| Crystal | Symmetry | System | experiment | Theory | Remark | Result |
|---|---|---|---|---|---|---|
| cubic perovskite KNiF3 | - | - | - | PBE0 | - | formation energy -2.71 eV/atom |
| iridium selenide (IrSe2) | Pnma, no. 62 | - | a = 20.94, b = 3.74, c = 5.93 Å (diffraction, on the paper's own axes) | revTPSS | - | lattice constant a 21.041 Å; lattice constant b 3.757 Å; lattice constant c 5.953 Å |
| B1 LiF | - | - | static permittivity = 8.9 (table mostly at 300 K) | r²SCAN+D3 | - | static dielectric constant 7.9 |
| δ3-MoN | - | - | - | vdW-DF3-opt2 | - | spin moment of Mo 0.00 μB |
| YBCO (Ba2YCu3O7) | - | - | longitudinal speed of sound = 4.2 km/s (ceramic, 300 K), transverse speed of sound = 2.6 km/s (ceramic, 300 K), Debye temperature = 383 K | BLYP | - | longitudinal speed of sound 5.08 km/s; transverse speed of sound 2.81 km/s; Debye temperature 377 K |
| rock-salt CrN | Fm-3m | - | a = 4.15 Å (B1-NaCl, bulk) | r2SCAN | - | lattice constant a 4.143 Å |
| Zn3As2 | P42/nmc | - | volume = 20.33 Å³/atom (diffraction) | PBEsol | - | volume 19.9 Å³/atom |
| ErPt2 Laves phase | - | - | a = 7.575 Å (diffraction) | RPBE | - | lattice constant a 7.712 Å |
| vacancy-ordered double perovskite Cs2SnBr6 | Fm-3m | - | - | optB86b-vdW | - | formation energy -1.31 eV/atom |
| rubidium cobalt fluoride (RbCoF3) | Pm-3m, no. 221 | - | - | r2SCAN | - | cohesive energy 4.23 eV per atom |
| ilmenite-type CoTiO3 | - | - | - | optB88-vdW | in its own antiferromagnetic order | magnetic moment 0.00 μB/atom |
| intermetallic TiAu2 | I4/mmm, no. 139 | - | volume = 16.74 Å³/atom (diffraction) | vdW-DF2 | - | volume 19.0 Å³/atom |
| antifluorite Mg2Ge | - | at the r2SCAN+D4 geometry | electronic permittivity = 13.9 | r2SCAN | - | electronic permittivity 12.9 |
| gray antimony (Sb) | - | - | bulk modulus = 39.7 GPa (298 K, high-pressure X-ray diffraction) | HSEsol, Reuss's bound, as under hydrostatic pressure | - | bulk modulus 41 GPa |
| copper iron selenide (CuFeSe2) | P-42m, no. 111 | - | - | vdW-DF3-opt2 | in its own antiferromagnetic order | magnetic moment 0.00 μB/atom |
| B20 FeGe | P213 | - | volume = 12.89 Å³/atom (diffraction) | revPBE+D3 | - | volume 12.1 Å³/atom |
| gadolinium silicide (Gd5Si3) | P6_3/mcm, no. 193 | - | - | r²SCAN0 | - | formation energy -0.74 eV/atom |
| rock-salt MnO | Fm-3m | - | highest zone-centre phonon = 267.8 cm⁻¹ (rock salt, paramagnetic, single crystal, 300 K, inelastic neutron scattering) | r2SCAN | without LO-TO splitting | highest zone-center phonon 236 cm-1 |
| grossular (Ca3Al2Si3O12) | - | - | longitudinal speed of sound = 9.29 km/s (grossular garnet, 300 K, isotropic average from elastic moduli), transverse speed of sound = 5.453 km/s (grossular garnet, 300 K, isotropic average from elastic moduli), Debye temperature = 819 K (298 K, from elastic constants) | PBEsol | - | longitudinal speed of sound 9.09 km/s; transverse speed of sound 5.30 km/s; Debye temperature 803 K |
| c-BAs | - | - | shear modulus = 128 GPa (cubic), Young's modulus = 388 GPa (cubic, single crystal), Poisson's ratio = 0.22 (cubic), C11 = 285 GPa (cubic, single crystal, 298 K), C12 = 79.5 GPa (cubic, single crystal, 298 K) | SCAN | - | isotropic shear modulus 138 GPa; isotropic Young's modulus 313 GPa; isotropic Poisson's ratio 0.136; elastic constant C11 292 GPa; elastic constant C12 68.8 GPa; elastic constant C13 68.8 GPa |
| rhombohedral CsGeCl3 | - | - | - | r²SCAN+rVV10 | - | volume 30.8 Å³/atom |
| cubic BaZrO3 | Pm-3m, no. 221 | based on the r2SCAN crystal structure | smallest direct gap = 4.86 eV (cubic perovskite, UV-visible transmittance) | B3LYP | - | calculated least direct gap 5.34 eV |
| Pb4(BO3)2(SO4) | P2_1/c, no. 14 | - | - | vdW-DF3-opt2 | - | formation energy -1.78 eV/atom |
| phenacite-type Li2MoO4 | - | - | static permittivity = 5.5 (ceramic, microwave frequency) | r²SCAN+rVV10 | - | static dielectric constant 5.2 |
| CeB6 | Pm-3m | - | - | B3LYP | in its own antiferromagnetic order | magnetic moment 0.00 μB/atom |
| BaFe12O19 | P63/mmc | - | - | B3LYP | - | formation energy -1.89 eV/atom |
| silver aluminum telluride (AgAlTe2) | I-42d, no. 122 | structure from r2SCAN with the rVV10 vdW correction | band gap = 2.35 eV | DD-r²SCANH with spin-orbit coupling | - | calculated band gap 2.24 eV |
| GaF3 | R-3c | - | formation enthalpy = -278 kcal/mol (single crystal, 298 K) | optB86b-vdW | - | formation energy -2.70 eV/atom |
| rhombohedral perovskite PrAlO3 | - | - | static permittivity = 23 (perovskite, ceramic, at microwave frequency) | B3LYP | - | static dielectric constant 25.7 |
| rock-salt NaBr | Fm-3m | - | a = 5.97 Å (rock-salt, 298 K) | LDA | - | lattice constant a 5.783 Å |
| gadolinium silicide (GdSi) | Pnma, no. 62 | - | volume = 22.12 Å³/atom (diffraction) | BEEF-vdW | - | volume 22.5 Å³/atom |
| half-Heusler MnNiSb | F-43m | - | - | rVV10 | - | formation energy -0.09 eV/atom |